GLLB-SC predicts that cubic rubidium hexabromostannate(IV) ((110) in-plane biaxial strain of +1%) has a theoretical band gap of 2.9 eV.
r2SCAN+rVV10 predicts that W3MoSSe7 in P3m1 (+2% biaxial strain in the (0001) plane) has a theoretical band gap of 0.6 eV.
SCAN predicts that cubic AgTe in Fm-3m has a theoretical band gap of 0.0 eV. When AgTe (orthorhombic, Pnma) is measured, the band gap is 0.73 eV.
PBE0 predicts that InAlSb2 in P3m1 has a theoretical band gap of 1.6 eV.
HSE06@PBE predicts that a free-standing 2D crystal of GaTe (gallium(II) telluride) has a theoretical band gap of 2.2 eV.
HSE06@PBE gives orthorhombic Zn2MgO3 in Cmc21 (Cmc21 ordering, 33% unlike pairs) a theoretical band gap of 3.2 eV. Experimentally, Zn2MgO3 (alloy, P63mc) has a band gap of 3.99 eV (film, optical transmission).
HSE06@PBE predicts that tetragonal NbNa3O8 in I-42m has a theoretical band gap of 5.1 eV.
rVV10 predicts that TiAlI6 in R3 (on the lattice of TiCrI6) (remark: doubtful: the gap is so narrow that the bands may be crossed or inverted) has a theoretical band gap of 0.1 eV.